Calculated properties

AgLi2Sc (space group Fm-3m) by DFT-HSE06 → electronic density of states near the Fermi level (within about 0.2 eV) 0.967 states/eV per atom
AuPd2Sn (space group Pmmm), cell parameters taken from Pd2CuSn by DFT-r2SCAN → electronic density of states near the Fermi level (within about 0.4 eV) 0.442 states/eV per atom
Ba2MnTeO6 (space group P4/mmm) by DFT-PBEsol → electronic density of states near the Fermi level (within about 0.2 eV) 0.129 states/eV per atom, spin polarisation of the electronic states near the Fermi level 37.16 %, highest spin magnetic moment among all atomic sites 3.083 μ_B [experiment: Ba2MnTeO6 (Fm-3m): ordered moment = 4.34 μB (for Mn, 2.1 K, neutron powder diffraction)]
Bi2Ir2O7 (space group Fd-3m), under biaxial strain of +0.75% in the (111) plane by DFT (LDA) → electronic density of states near the Fermi level (within about 0.4 eV) 0.348 states/eV per atom
Ag2S3SeSnSr (space group P1), +0.75% uniaxial deformation along [010] by PET-OMat-S (machine-learned potential) → elastic strain energy 0.099 meV/atom, uniaxial stress σ (positive in tension) 0.158 GPa
wolframite InO4Ta, under biaxial strain of -2% in the (010) plane by DFT-HSE06 → E_onset (α = 10 μm⁻¹) 5.832 eV, reflectance R at λ = 589 nm 12.10 %, n at 589 nm 2.067, extinction coefficient k at 589 nm 0.000, n at 193 nm 3.087, extinction coefficient k at 193 nm 0.592
InMg2O6Sb (space group R3), -1% uniaxial deformation along [0001] by PET-OMAD-S (machine-learned potential) → elastic strain energy 0.697 meV/atom, uniaxial stress σ (positive in tension) -1.988 GPa
Cu2Sb-type MnAlGe (space group P4/nmm), +0.5% uniaxial strain along [100] by DFT-HSE06 → electronic density of states near the Fermi level (within about 0.2 eV) 0.259 states/eV per atom, spin polarisation of the electronic states near the Fermi level -11.43 %, highest spin magnetic moment among all atomic sites 3.855 μ_B [experiment: unstrained MnAlGe (P4/nmm): ordered moment = 1.4 μB (powder, for Mn, neutron diffraction)]
Co2GaTi (space group Fm-3m) by GAM → net magnetic moment μ 0.26 Bohr magnetons per atom [experiment: saturation moment per atom = 0.188 μB (L2_1)]
Mo3S2Se4Te2Ti (space group P3m1) by r²SCAN+D3(BJ) → net magnetic moment μ 0.10 Bohr magnetons per atom
BaNbO6ScSn (space group R3m) by SOGGA → computed smallest direct gap 2.240 eV
Sc2PtAl4Ge2 (space group I4/mmm) by WC → electronic density of states near the Fermi level (within about 0.2 eV) 0.389 states/eV per atom